Calculated properties

At the rev-vdW-DF2 level, B1 lead(II) sulfide shows a mean atomic volume of 26.5 Å³/atom. Experiment gives PbS (Fm-3m) a volume of 25.91 Å³/atom (150 K, diffraction). At the PBE level, LaMnGe₃ in #194 shows a mean atomic volume of 19.3 Å³/atom. At the SevenNet-l3i5+D3(BJ) (machine-learned potential) level, BaSr₂P₂O₈ in #166 (+4.5% (0001) biaxial strain) shows a mean atomic volume of 14.3 Å³/atom. According to LDA, ordered Mg₀.₅Zn₀.₅O in #156 (+1.5% (0001) biaxial strain) has a mean atomic volume of 11.6 Å³/atom. According to LDA, TaTi2C2Si in P-6m2 (-0.8% uniaxial strain along [11-20]) has a mean atomic volume of 11.7 Å³/atom. At the LDA level, ordered AuCl₀.₅I₀.₅ in #38 shows a mean atomic volume of 21.5 Å³/atom. According to WC, Ga₂AlNAs₂ in #156 has a mean atomic volume of 18.7 Å³/atom. According to r2SCAN, Sr₂TiSnO₆ in #123 (at 4 GPa) has a mean atomic volume of 12.5 Å³/atom. At the GFN1-xTB (tight binding) level, zinc-blende aluminum phosphide shows a mean atomic volume of 21.5 Å³/atom. At the PBEsol level, Zr5CN4 in R-3m shows a mean atomic volume of 12.0 Å³/atom. According to PBEsol, tetragonal zirconium dioxide (-2.4% (001) biaxial strain) has a mean atomic volume of 10.7 Å³/atom. In the lab, unstrained ZrO2 (P42/nmc) shows a volume of 11.16 Å³/atom (diffraction). According to PBE, MgHfHg₆ in #187 (under uniaxial strain of -1.5% in the [0001] direction) has a mean atomic volume of 22.3 Å³/atom. According to SevenNet-0+D3(BJ) (machine-learned potential), Ca₂CdSnCl₈ in #99 (at 3 GPa) has a mean atomic volume of 24.5 Å³/atom. According to PBE, Ba₂ZrTiO₆ in #225 (-1.6% (110) biaxial strain) has a mean atomic volume of 13.9 Å³/atom. At the PET-OMAD-S+D3(BJ) (machine-learned potential) level, Cu₂InGaSe₄ in #82 shows a mean atomic volume of 22.0 Å³/atom. According to PBEsol, InAlPAs in #156 has a mean atomic volume of 24.0 Å³/atom. According to r2SCAN, NbWSi4 in Amm2 has a mean atomic volume of 14.2 Å³/atom. At the PBEsol level, rock-salt barium selenide in #225 (at 2 GPa) shows a mean atomic volume of 33.6 Å³/atom. Measurements on BaSe (Fm-3m) at ambient pressure find a volume of 35.94 Å³/atom (diffraction). According to PBE, Zn₂HfSnO₆ in #146 (under uniaxial strain of -1% in the [0001] direction) has a mean atomic volume of 11.8 Å³/atom. At the PBE+D4 level, KLiSe in P4/nmm (+0.8% uniaxial strain along [100]) shows a mean atomic volume of 24.2 Å³/atom. Experimentally, unstrained KLiSe (P4/nmm) has a volume of 24.62 Å³/atom (diffraction). According to PBE+D3(BJ), Ca3NCl3 in Pm-3m (at 2 GPa) has a mean atomic volume of 21.0 Å³/atom. At the SCAN level, antimony in #221 shows a mean atomic volume of 29.2 Å³/atom. In experiments on it, the volume is 31.55 Å³/atom (diffraction). At the PBEsol level, CaGa₅ in #216 shows a mean atomic volume of 19.6 Å³/atom. At the PBEsol level, SnZrTi2O8 in P-4m2 shows a mean atomic volume of 10.5 Å³/atom. At the PBE level, tetragonal diiron arsenide in #129 (-0.75% (001) biaxial strain) shows a mean atomic volume of 12.9 Å³/atom. As measured, unstrained Fe2As (P4/nmm) has a volume of 13.10 Å³/atom (diffraction). At the PW91 level, ruthenium in #225 shows a mean atomic volume of 13.8 Å³/atom. In the lab, Ru (P63/mmc) shows a volume of 13.57 Å³/atom (diffraction). According to PBE, Hf2ZrTiO8 in C222 (+2.4% biaxial strain in the (001) plane) has a mean atomic volume of 13.8 Å³/atom. At the LDA level, tiemannite (mercury selenide) shows a mean atomic volume of 28.1 Å³/atom. Experimentally, it has a volume of 27.98 Å³/atom (diffraction). According to MACE-MPA-0 (machine-learned potential), LaAlO3 in P3m1 (remark: doubtful: it relaxed to a cell whose proportions differ from the given one's by over 8%) has a mean atomic volume of 13.8 Å³/atom. As measured, LaAlO3 (Pm-3m) has a volume of 11.08 Å³/atom (diffraction). At the rVV10 level, CsCl-type LiHg in #221 (under uniaxial strain of +0.75% in the [110] direction) shows a mean atomic volume of 19.1 Å³/atom. Experiment gives unstrained LiHg (Pm-3m) a volume of 17.76 Å³/atom (diffraction). According to LDA, SnGe3 in P-4m2 has a mean atomic volume of 25.5 Å³/atom. At the PBEsol level, ScGaAl₄N₆ in #8 shows a mean atomic volume of 11.1 Å³/atom.